HISS predicts that CuIn2 in Fm-3m has a lowest optical phonon at the zone centre (negative if imaginary) of 118.7 cm⁻¹.
DFT-r2SCAN gives CdSnZn₂Te₄ in I4̄, No. 82 (-0.75% uniaxial deformation along [001]) a lowest optical phonon at the zone centre (negative if imaginary) of 29.32 cm⁻¹.
DFT-PBEsol predicts that LaCN₂I in P2₁/m, No. 11 has a lowest optical phonon at the zone centre (negative if imaginary) of 81.14 cm⁻¹, a mean electronic relative permittivity of 6.139 and a long-wavelength refractive index (mean over directions) of 2.478.
DFT-r2SCAN predicts that cubic cadmium sulfide in F4̄3m, No. 216 (uniaxial ε_[110] = +2%, ε⊥ = 0) has a mean distance to the nearest neighbour of 2.562 Å, a shortest distance from Cd to its first shell of neighbours of 2.562 Å and a longest distance from Cd to its first shell of neighbours of 2.568 Å.
PET-OMAD-S+D3(BJ) (machine-learned potential) gives Ba₄TeS₃ in Pm3̄m, No. 221 a formation energy of -2.06 eV per atom.
DFT (LDA) predicts that D022-Mn3Ga in I4/mmm (+2% uniaxial strain along [001]) has a density of states within about 0.2 eV of the Fermi level of 0.739 states/eV per atom, a mean Fermi velocity of 2.909 10⁵ m/s, a spin polarisation near the Fermi level of -63.82 % and a largest spin moment on one atom of 3.487 μB. In experiments on unstrained Mn3Ga (I4/mmm), the ordered moment is 3 μB (powder, for Mn, neutron diffraction).
PET-OMAD-S (machine-learned potential) gives InS (indium monosulfide) in Pnnm, No. 58 a volume of 23.1 Å³ per atom. Experimentally, it has a volume of 23.29 Å³/atom (diffraction).
DFT-HSE06 gives Hf8Ag2CuNi in I4/mmm a formation energy of -0.15 eV per atom.